DFT results

TaMoN (P4/nmm) (-2.25% biaxial strain in the (110) plane) was studied in LAK, where its density of states within about 0.2 eV of the Fermi energy equals 0.237 states/eV per atom.

InMnF₄ (P4̄3m) was studied in CHGNet 0.3.0 (machine-learned potential) (remark: not the ground state), where its softest optical mode frequency at q = 0 (negative if unstable) equals -71.59 cm-1.

Within DFT (PBE), iron orthovanadate (Cmmm) is found to have a density of states within about 0.2 eV of the Fermi energy of 0.640 states/eV per atom, a spin polarization near E_F of -70.22 % and a maximum atom-resolved spin moment of 1.377 μB. As measured, FeVO4 (P-1) has an ordered moment of 4.51 μB (for Fe, the largest of three sites, along the ellipse's major axis, at 2 K, by neutron diffraction).

Within DFT-LDA, diindium trisulfide (I4₁/amd) (biaxially strained by -1.5% in the (001) plane, cell otherwise fixed) is found to have a reciprocal of the direction-averaged inverse hole effective mass of 1.065 mₑ, an energy relative to the unstrained structure of 4.492 meV atom⁻¹ and an average in-plane stress (tensile positive) of -2.040 GPa.

Within DFT (PBEsol), D019 V₃Sn (P6₃/mmc) is found to have a density of states within about 0.2 eV of the Fermi energy of 1.346 states/eV per atom.

In6AlAs4Sb3 (R3m) (-2% biaxial strain in the (0001) plane) was studied in PET-OMat-S (machine-learned potential), where its atomic volume equals 31 Å^3/atom.

A sheet of Bi2Se2Te was studied in HSE06@PBE, where its electron affinity equals 4.7 eV.

Mo₄S₃Se₂Te₃ (Pm) was studied in PET-OMAD-S+D3(BJ) (machine-learned potential), where its E_form equals -0.7 eV/atom.

Within DFT (PBEsol), cubic perovskite CaHfO3 (Pm-3m) (at 12 GPa) (remark: doubtful) is found to have a reciprocal of the direction-averaged inverse hole effective mass of 1.176 mₑ.

Within AM05, scandium orthotantalate (P4̄m2) (fixed VTaO₄ cell) is found to have a reciprocal of the direction-averaged inverse hole effective mass of 1.074 mₑ.

Au₂SbAsO₈ (C2) was studied in DFT (PBE), where its calculated smallest valence-to-conduction band gap at the same k-point equals 1.915 eV.

Within DFT (PBEsol), Ga₃P₂As (P3m1) ((0001) in-plane biaxial strain of +1.6%) is found to have an atomic volume of 21 Å^3/atom.

Within PET-OMat-S (machine-learned potential), NiPtAg2Cu4 (P4/mmm) is found to have an atomic volume of 14 Å^3/atom.

Cs₂Sn₂Cl₃Br₃ (Pmm2) ((001) in-plane biaxial strain of +2.4%) was studied in MS2, where its effective mass of electrons equals 0.25 mₑ.

Within DFT (PBEsol), SrAlGa (P-6m2) (remark: without LO-TO splitting) is found to have a highest-frequency Γ mode without LO–TO splitting of 297 cm-1.

Within PBEsol+D3(BJ), InGa₃O₆ (R3) ((0001) in-plane biaxial strain of -2.4%) is found to have a calculated smallest valence-to-conduction band gap at the same k-point of 2.370 eV. When In0.5Ga1.5O3 (alloy, monoclinic beta-Ga2O3 type (dominant), C2/m) is measured, the band gap is 4.55 eV (film).